Simulation summary

InCd2NaSe3S (Cm, no. 8)
functional: MACE-MPA-0+D3(BJ) (machine-learned potential)
remark: without LO-TO splitting
highest optical phonon frequency at Γ: 294 cm^-1

ScFrO2 (P63/mmc, no. 194)
functional: DFT-HSE06
remark: without LO-TO splitting
highest optical phonon frequency at Γ: 567 cm^-1

rock-salt zinc oxide (Fm-3m, no. 225), +5.4% shear strain between [110] and [001]
functional: DFT-PBEsol
remark: without LO-TO splitting
highest optical phonon frequency at Γ: 244 cm^-1
lab value: unstrained ZnO (P63mc): highest zone-centre phonon 551.7 cm⁻¹ (single crystal, 10 K, inelastic neutron scattering)

InZnTi4N2 (P-6m2, no. 187)
functional: DFT-HSE06
remark: without LO-TO splitting
highest optical phonon frequency at Γ: 608 cm^-1

PbCaSr2Te4 (P2/m, no. 10), +0.5% uniaxial strain along [001]
functional: DFT-r2SCAN
remark: without LO-TO splitting
highest optical phonon frequency at Γ: 174 cm^-1

yttrium disilicide (P6/mmm, no. 191), +3.6% uniaxial strain along [1-100], other dimensions held
functional: HISS
remark: without LO-TO splitting
highest optical phonon frequency at Γ: 414 cm^-1

Se4O9 (R-3, no. 148), -2% biaxial strain in the (0001) plane
functional: rVV10
remark: without LO-TO splitting
highest optical phonon frequency at Γ: 706 cm^-1

Ga2AgTi (P4/mmm, no. 123), on the lattice of ZrAgGa2
functional: DFT-HSE06
remark: without LO-TO splitting
highest optical phonon frequency at Γ: 204 cm^-1